Simulation summary

crystal & symmetry & case & expt. & theory & remark & result \\
\hline
hexagonal WC & P$\bar{6}$m2 & - & formation enthalpy -9.1 kcal/mol (hexagonal) & r²SCAN & - & ΔH$_{f}$ -0.17 eV/atom \\
AlH3 & R-3c & - & a = 4.449, c = 11.804 Å (powder) & GGA-PBE & - & a-axis lattice constant 4.490 Å; c-axis lattice parameter 11.843 Å \\
Cu$_{3}$PS$_{4}$ & Pmn2$_{1}$ & - & a = 7.289, b = 6.334, c = 6.083 Å (single crystal, 296 K, single-crystal XRD, on the paper's own axes) & r²SCAN-L & - & a-axis lattice constant 7.248 Å; b 6.315 Å; c-axis lattice parameter 6.063 Å \\
ZrSiS & P4/nmm & - & a = 3.55 Å (tetragonal) & r²SCAN0 & - & a-axis lattice constant 3.546 Å; c-axis lattice parameter 8.046 Å \\
BaHgS$_{2}$ & Pmc2$_{1}$ & - & - & vdW-DF3-opt2 & - & ΔH$_{f}$ -1.26 eV/atom \\
cubic ZrO$_{2}$ & - & - & ZrO2 (monoclinic, P21/c): highest zone-centre phonon 753 cm⁻¹ (powder, Raman spectroscopy) & GGA-PBE & without LO-TO splitting & maximum zone-center phonon frequency (no LO-TO splitting) 549 cm⁻¹ \\
BiTeI & P3m1 & - & - & r²SCAN0 & of the electrons alone, at long wavelengths & RI 2.97; birefringence 0.885 \\
spinel Sn$_{3}$N$_{4}$ & Fd$\bar{3}$m & - & - & revPBE+D3 & - & elastic stiffness constant C$_{33}$ 254 GPa; elastic stiffness constant C$_{44}$ 128 GPa; elastic stiffness constant C$_{66}$ 128 GPa \\
Na$_{2}$SiO$_{3}$ & Cmc2$_{1}$ & - & volume 12.58 Å³/atom (diffraction) & vdW-DF2 & - & volume 13.3 Å^3/atom \\
grossular garnet Ca$_{3}$Al$_{2}$Si$_{3}$O$_{12}$ & - & - & a = 11.853 Å (348 K, diffraction) & r²SCANh & - & a-axis lattice constant 11.821 Å \\
CrF$_{2}$ & P2$_{1}$/c & - & formation enthalpy -778 kJ/mol, or -2.688 eV/atom (298 K) & PBE0 & - & ΔH$_{f}$ -2.81 eV/atom \\
α-CdSO4 & - & - & formation enthalpy -926.17 kJ/mol (298 K) & vdW-DF-cx & - & ΔH$_{f}$ -1.42 eV/atom \\
FeB-type YPt & - & - & - & revPBE & - & volume 22.8 Å^3/atom \\
BeAlSiO4(OH) & P21/c & - & - & PBE+D3 & - & effective isotropic shear modulus μ 93.0 GPa; isotropic Young's modulus 230 GPa; Poisson coefficient ν in the isotropic approximation 0.238; elastic stiffness constant C$_{11}$ 274 GPa; elastic stiffness constant C$_{12}$ 81.4 GPa; elastic stiffness constant C$_{13}$ 97.4 GPa \\
monoclinic WO$_{3}$ & P2$_{1}$/c & based on the r2SCAN crystal structure & cohesive energy 2439.8 kJ/mol (atomisation enthalpy at 298 K) & diffusion Monte Carlo & - & E$_{coh}$ 6.18 eV/atom \\
Cr$_{3}$B$_{4}$ & Immm & - & formation enthalpy -281.2 kJ/mol (orthorhombic, 298 K) & vdW-DF2 & - & ΔH$_{f}$ -0.28 eV/atom \\